Calculated properties

crystal, space group, case, theory, result, expt.
Pd3Cu3Sn2, P-6m2, -, MACE-MPA-0 (machine-learned potential), G_VRH 38.69 GPa; VRH Young's modulus 104.3 GPa; elastic constant C11 158.6 GPa; elastic constant C12 86.08 GPa; elastic constant C13 86.55 GPa; elastic constant C33 192.3 GPa, -
Ti4FeRe3, Im-3m, -, PET-OMAD-S (machine-learned potential), "G_VRH 75.63 GPa; VRH Young's modulus 202.7 GPa; max. Γ phonon freq. (computed cell) 317.6 cm^-1; E_mix (ref. TiRe and TiFe, both Pm3̄m) 40.02 meV atom⁻¹; ν_H 0.340; polycrystalline longitudinal sound velocity 5.147 km/s", -
LiCu2Al, Fm-3m, -, PET-OMAD-S (machine-learned potential), G_VRH 39.62 GPa; VRH Young's modulus 103.8 GPa; elastic constant C11 107.0 GPa; elastic constant C12 82.53 GPa; elastic constant C44 82.24 GPa; ν_H 0.309, -
alpha-germanium telluride, -, at p = 1.5 GPa, PBEsol, G_VRH 39.05 GPa; VRH Young's modulus 94.05 GPa; elastic constant C11 119.0 GPa; elastic constant C12 21.48 GPa; elastic constant C13 33.60 GPa, "GeTe (R3m) at ambient pressure: shear modulus = 23.4 GPa (ultrasonic pulse-echo time of flight), Young's modulus = 50.9 GPa (resonant ultrasound spectroscopy at room temperature)"
Rh₂AlCu₃O₆, C2/m, -, PBEsol, "G_VRH 54.91 GPa; VRH Young's modulus 149.8 GPa; max. Γ phonon freq. (computed cell) 694.4 cm^-1; E_mix (ref. CuRhO₂ and CuAlO₂, both R3̄m) -0.596 meV atom⁻¹; ν_H 0.364; polycrystalline longitudinal sound velocity 6.267 km/s", -
Nb, Im-3m, -, PET-OMAD-S (machine-learned potential), G_VRH 22.19 GPa; VRH Young's modulus 63.39 GPa; elastic constant C11 196.3 GPa; elastic constant C12 123.0 GPa; elastic constant C44 15.66 GPa; ν_H 0.428, "shear modulus = 37.5 GPa (bcc, polycrystal, 298 K), Young's modulus = 104.9 GPa (bcc, polycrystal, 298 K), C11 = 247 GPa (single crystal, 300 K), C12 = 135 GPa (single crystal, 300 K), C44 = 28.7 GPa (single crystal, 300 K), Poisson's ratio = 0.38 (bcc, 293 K)"
ordered In₀.₅Ga₀.₅P, P3m1, -, PBEsol, G_VRH 39.28 GPa; VRH Young's modulus 100.0 GPa; elastic constant C11 127.3 GPa; elastic constant C12 48.96 GPa; elastic constant C13 37.54 GPa, -
Ti₃W₅, R32, -, EAM (force field), G_VRH 77.25 GPa; VRH Young's modulus 205.1 GPa; elastic constant C11 289.1 GPa; elastic constant C12 130.4 GPa; elastic constant C13 165.9 GPa; elastic constant C33 282.6 GPa, -
β-cesium chloride, -, -, PBEsol, G_VRH 6.78 GPa; VRH Young's modulus 17.68 GPa; elastic constant C11 34.84 GPa; elastic constant C12 5.11 GPa; elastic constant C44 3.76 GPa; max. Γ phonon freq. (computed cell) 109.0 cm^-1, "CsCl (Pm-3m): Young's modulus = 25 GPa; CsCl (cubic, Pm-3m): shear modulus = 10 GPa (polycrystal, 293 K)"
zinc telluride, -, at p = 2 GPa, PET-OMAD-S (machine-learned potential), G_VRH 23.26 GPa; VRH Young's modulus 61.52 GPa; elastic constant C11 76.71 GPa; elastic constant C12 48.13 GPa; elastic constant C44 32.26 GPa; ν_H 0.322, "ZnTe (F-43m): Young's modulus = 61 GPa (literature aggregate value); ZnTe (F-43m) at ambient pressure: shear modulus = 23.4 GPa, C11 = 71.3 GPa (300 K), C12 = 40.7 GPa (300 K), Poisson's ratio = 0.31; ZnTe (cubic, F-43m) at ambient pressure: C44 = 31.2 GPa"
Sc2GaN3, I4/mmm, -, PET-OMAD-S (machine-learned potential), G_VRH 148.5 GPa; VRH Young's modulus 358.5 GPa; elastic constant C11 408.7 GPa; elastic constant C12 58.41 GPa; elastic constant C13 136.2 GPa; elastic constant C33 360.3 GPa, -
antifluorite sodium selenide, -, -, PBEsol, G_VRH 15.22 GPa; VRH Young's modulus 38.13 GPa; elastic constant C11 46.47 GPa; elastic constant C12 15.31 GPa; elastic constant C44 14.99 GPa, -
GaScY₂N₄, R3̄m, -, PET-OMat-S (machine-learned potential), G_VRH 62.56 GPa; VRH Young's modulus 167.0 GPa; elastic constant C11 301.3 GPa; elastic constant C12 125.1 GPa; elastic constant C13 81.46 GPa; elastic constant C33 334.6 GPa, -
ordered Ga₀.₅Al₀.₅Sb, P4̄m2, -, PET-OMAD-S (machine-learned potential), G_VRH 27.83 GPa; VRH Young's modulus 69.99 GPa; elastic constant C11 90.66 GPa; elastic constant C12 17.58 GPa; elastic constant C13 35.64 GPa; elastic constant C33 73.46 GPa, -
B20 ruthenium monosilicide, -, -, PBEsol, G_VRH 110.4 GPa; VRH Young's modulus 285.6 GPa; elastic constant C11 329.9 GPa; elastic constant C12 181.1 GPa; elastic constant C44 143.8 GPa, -
AlInScN₃, P3m1, -, PET-MAD-S 1.6 (machine-learned potential), G_VRH 134.4 GPa; VRH Young's modulus 334.4 GPa; elastic constant C11 418.7 GPa; elastic constant C12 139.5 GPa; elastic constant C13 94.73 GPa; elastic constant C33 462.0 GPa, -
platinum(II) sulfide, P4₂/mmc, -3% biaxial strain parallel to (001), PBEsol, G_VRH 32.33 GPa; VRH Young's modulus 91.04 GPa; elastic constant C11 219.6 GPa; elastic constant C12 81.48 GPa; elastic constant C13 162.0 GPa, -
CaMgO₂, R3̄m, -, PBEsol, G_VRH 86.54 GPa; VRH Young's modulus 213.0 GPa; elastic constant C11 241.4 GPa; elastic constant C12 81.11 GPa; elastic constant C13 67.31 GPa, -
scheelite strontium tungstate, -, -, PBEsol, G_VRH 31.78 GPa; VRH Young's modulus 83.05 GPa; elastic constant C11 119.9 GPa; elastic constant C12 64.72 GPa; elastic constant C13 44.21 GPa; elastic constant C33 104.2 GPa, -
Hf₂TiZrN₄, I4̄m2, -, PET-MAD-S 1.6 (machine-learned potential), G_VRH 134.5 GPa; VRH Young's modulus 336.5 GPa; elastic constant C11 519.6 GPa; elastic constant C12 80.68 GPa; elastic constant C13 79.25 GPa; elastic constant C33 511.5 GPa, -
TaAs2, I4/mmm, -, MACE-MPA-0 (machine-learned potential), G_VRH 97.15 GPa; VRH Young's modulus 241.1 GPa; elastic constant C11 332.7 GPa; elastic constant C12 160.9 GPa; elastic constant C13 87.02 GPa; elastic constant C33 171.9 GPa, -
Al₂WHf₃C₂, P3m1, -, PET-MAD-S 1.6 (machine-learned potential), G_VRH 116.1 GPa; VRH Young's modulus 276.4 GPa; elastic constant C11 297.8 GPa; elastic constant C12 62.97 GPa; elastic constant C13 85.52 GPa; elastic constant C33 274.0 GPa, -
Cu4IBr3, P-43m, -, PET-OMAD-S (machine-learned potential), "G_VRH 12.67 GPa; VRH Young's modulus 35.16 GPa; max. Γ phonon freq. (computed cell) 166.8 cm^-1; E_mix (ref. CuBr and CuI, both F4̄3m) 5.353 meV atom⁻¹; ν_H 0.388; polycrystalline longitudinal sound velocity 3.506 km/s", -
AuCu3-type Sn₃Y, Pm3̄m, -, PET-OMAD-S (machine-learned potential), G_VRH 9.10 GPa; VRH Young's modulus 25.98 GPa; elastic constant C11 61.08 GPa; elastic constant C12 59.87 GPa; elastic constant C44 27.47 GPa; ν_H 0.428, -
HfNbC2, P4/mmm, 1 + 1 superlattice, PBEsol, G_VRH 212.3 GPa; VRH Young's modulus 510.1 GPa; intraband plasma frequency ω_p (isotropic average) 6.080 eV; Drude plasma frequency for light polarized in the basal plane 5.875 eV; unscreened plasma frequency along c 6.470 eV; directionally averaged resistivity–mean free path product 10.03 10⁻¹⁶ Ω m², -
rocksalt lithium bromide, -, -, PBEsol, G_VRH 19.15 GPa; VRH Young's modulus 47.08 GPa; elastic constant C11 53.14 GPa; elastic constant C12 16.94 GPa; elastic constant C44 19.88 GPa, "shear modulus = 15.02 GPa (NaCl structure, polycrystal, 298 K, Voigt-Reuss-Hill average of single-crystal constants, from single-crystal elastic constants), Young's modulus = 37.67 GPa (NaCl structure, polycrystal, 298 K, Voigt-Reuss-Hill average of single-crystal constants, from single-crystal elastic constants), C11 = 39.4 GPa (single crystal, 298 K), C12 = 18.8 GPa (single crystal, 298 K), C44 = 19.1 GPa (rock salt, single crystal)"
In2AlSb3, P3m1, -, PBEsol, G_VRH 23.15 GPa; VRH Young's modulus 59.52 GPa; elastic constant C11 81.25 GPa; elastic constant C12 31.09 GPa; elastic constant C13 26.08 GPa; elastic constant C33 86.89 GPa, -
LiNa₂Sb, P6₃mc, -, PET-OMAD-S (machine-learned potential), "G_VRH 5.89 GPa; VRH Young's modulus 16.02 GPa; max. Γ phonon freq. (computed cell) 326.3 cm^-1; E_mix (ref. Na₃Sb and Li₃Sb, both P63/mmc) 54.00 meV atom⁻¹; ν_H 0.360; polycrystalline longitudinal sound velocity 3.095 km/s", -
gallium arsenide, -, -, PET-OMAD-S (machine-learned potential), G_VRH 37.52 GPa; VRH Young's modulus 94.09 GPa; elastic constant C11 97.15 GPa; elastic constant C12 46.95 GPa; elastic constant C44 49.13 GPa; ν_H 0.254, "shear modulus = 46.6 GPa, Young's modulus = 117 GPa, C11 = 118.8 GPa (single crystal, 298 K, adiabatic), C12 = 53.8 GPa (zincblende, 300 K, recommended value), C44 = 59.4 GPa (zinc blende), Poisson's ratio = 0.25"
L12 Pd3Pt, Pm-3m, -, PET-OMAD-S (machine-learned potential), G_VRH 50.94 GPa; VRH Young's modulus 141.9 GPa; max. Γ phonon freq. (computed cell) 226.9 cm^-1; mixing energy relative to Pd and Pt in the Fm3̄m structure -30.04 meV atom⁻¹; ν_H 0.393; polycrystalline longitudinal sound velocity 4.442 km/s, -
silicon, -, -, PBEsol, G_VRH 61.62 GPa; VRH Young's modulus 151.7 GPa; elastic constant C11 156.7 GPa; elastic constant C12 62.40 GPa; elastic constant C44 73.69 GPa, "shear modulus = 63.7 GPa (diamond cubic, 300 K, square root of c44(c11-c12)/2 from single-crystal constants), Young's modulus = 169 GPa (diamond, 298 K, in the (111) plane), C11 = 165.8 GPa (cubic, 298 K), C12 = 65 GPa (298 K), C44 = 79.6 GPa (single crystal, 298 K, adiabatic)"
zirconium silicate, I4₁/amd, -, PBEsol, G_VRH 101.6 GPa; VRH Young's modulus 264.3 GPa; elastic constant C11 406.2 GPa; elastic constant C12 68.05 GPa; elastic constant C13 149.7 GPa, "shear modulus = 109 GPa (zircon, single crystal, 298 K, isotropic average, nonmetamict), Young's modulus = 206 GPa (zircon), C11 = 431.4 GPa (zircon, 293 K, resonant ultrasound spectroscopy), C12 = 70.3 GPa (ultrasonic pulse superposition and phase comparison), C13 = 149.5 GPa (ultrasonic pulse superposition and phase comparison)"